We ran r2SCAN on magnesium rhodium silicide (MgRh<sub>2</sub>Si) [Cmcm] and found that its average volume per atom is 14.3 Å^3/atom.
We ran HSE06 on As<sub>Se</sub> in LiH<sub>2</sub>SeI [Pmma] (1-in-8 replacement) (remark: doubtful) and found that its calculated largest energy gap near the Fermi level is 2.112 eV.
We ran HSE06+D3(BJ) on a sheet of HfSSe [C2/m] (3-layer) and found that its electron effective mass is 0.36 m0.
We ran MACE-MPA-0 (machine-learned potential) on copper nickel telluride (Cu<sub>3</sub>NiTe<sub>4</sub>) [P-43m] and found that its enthalpy of formation is -0.08 eV atom⁻¹.
When Ag substituting for Cu in La3Cu4Al4 [I-42m] (1 in 12) is calculated with PBEsol, the substitution energy is -0.02 eV.
We ran BEEF-vdW on Ca5Zn4Ge [P4/mmm] and found that its D(E) averaged from about 0.2 eV below to about 0.2 eV above E<sub>F</sub> is 0.677 states/eV per atom.
We ran PBEsol on the (110) surface of RhAuCuZn [F-43m] (4.3 Å film) and found that its surface formation energy is 1.55 J/m².
We ran r2SCAN+D3(BJ) on a sheet of ZnSnO3 [R3m] (3 layers) and found that its calculated bandgap is 0.00 eV. As measured, bulk ZnSnO3 (R-3) has a band gap of 3.7 eV (powder, optical absorption).
When ordered Ba<sub>0.25</sub>Sr<sub>0.5</sub>Ca<sub>0.25</sub>O [P4/mmm] is calculated with PBEsol, the mean high-frequency relative permittivity is 4.013, the mean long-wavelength refractive index is 2.003 and the birefringence (n<sub>e</sub> − n<sub>o</sub>) is 0.000.
We ran r2SCAN+rVV10 on Vac<sub>Se</sub><sup>0</sup> (next to 3 Mn and 1 V) in manganese vanadium selenide (MnVSe<sub>3</sub>) [Pm] (30-atom host supercell) (remark: doubtful) and found that its mean radial displacement of the defect's first coordination shell (positive outward) is 0.267 Å and its largest displacement of a host atom is 0.588 Å.
We ran HSE06 on Li3AgCd2Ge2Se6Te2 [P1] and found that its Ag–neighbour distance averaged over the 4 closest atoms is 2.675 Å.
When Ga<sub>Be</sub> in beryllium zinc selenide (BeZn<sub>3</sub>Se<sub>4</sub>) [I-42m] (1-in-4 replacement) is calculated with PBEsol, the substitution energy is 1.66 eV.
We ran SCAN on Cl<sub>Ge</sub> in Ge<sub>2</sub>As<sub>2</sub>Te<sub>5</sub> [P-3m1] (1-in-8 replacement) (remark: doubtful: it includes the strain energy of another functional's geometry) and found that its substitution energy is 0.25 eV.
We ran PBEsol on O<sub>i</sub><sup>0</sup> in ordered GaP<sub>0.8</sub>Sb<sub>0.2</sub> [I-4] (30-atom supercell, elemental reference states) and found that its E<sub>f</sub> is -1.54 eV.
When Pd substituting for Ta (site 2 of 2) in 6R-TaSe2 [R3m] (1 in 8) is calculated with LDA, the D(E) averaged from about 0.4 eV below to about 0.4 eV above E<sub>F</sub> is 0.376 states/eV per atom.
We ran LC-ωPBE+SOC on ordered Hf<sub>0.5</sub>Ti<sub>0.5</sub>S<sub>1.25</sub>Se<sub>0.75</sub> [Pm] and found that its calculated largest energy gap near the Fermi level is 4.830 eV and its calculated gap between the highest occupied and lowest unoccupied levels is 4.830 eV.
We ran r2SCAN on Ti3AuC [Cmcm] and found that its cell length a is 3.114 Å, its length of lattice vector b is 11.11 Å and its c is 8.423 Å.
When P<sub>S</sub> (next to 3 Cr and 1 Mg) in magnesium indium chromium sulfide (Mg<sub>2</sub>InCr<sub>3</sub>S<sub>8</sub>) [R-3m] (1-in-16 replacement) is calculated with TM (remark: not the ground state; doubtful: it includes the strain energy of another functional's geometry), the substitution energy is 2.39 eV.
When a (001) film of intermetallic Pt<sub>5</sub>Ni<sub>4</sub> (slab thickness ca. 8 Å, Miller indices {210} in the underlying cubic lattice, Au substitution at the outermost Ni positions) is calculated with PBEsol, the workfunction is 5.18 eV.
We ran WC on the (10-11) surface of lithium barium arsenide (Li<sub>4</sub>BaAs<sub>2</sub>) [R-3m] (t<sub>film</sub> = 11.4 Å) and found that its ionization potential (IP) is 2.96 eV.
When tantalum molybdenum gallium carbide (TaMo<sub>7</sub>Ga<sub>4</sub>C<sub>4</sub>) [C2/m] (near configuration) is calculated with HSE12s (remark: doubtful: it includes the strain energy of another functional's geometry), the pair interaction energy (negative = attractive) is -0.016 eV.
We ran LDA on zinc molybdenum oxide (Zn<sub>2</sub>Mo<sub>3</sub>O<sub>8</sub>) [P6<sub>3</sub>mc] (remark: doubtful: this method may have relaxed the cell to another structure than the given one) and found that its calculated largest energy gap near the Fermi level is 0.646 eV and its calculated gap between the highest occupied and lowest unoccupied levels is 0.646 eV. Experiment gives Zn2Mo3O8 (P63mc) a band gap of 1.75 eV (polar hexagonal A2Mo3O8 (kamiokite type), single crystal, optical transmittance).
We ran HSE06 on hafnium zirconium oxide (Hf<sub>2</sub>Zr<sub>2</sub>O) [P4/mmm] and found that its D(E) averaged from about 0.4 eV below to about 0.4 eV above E<sub>F</sub> is 0.544 states/eV per atom.
We ran rev-vdW-DF2 on the (001) surface of LiAlH4 [I41/a] (5.2 Å film) and found that its ionization potential (IP) is 6.75 eV.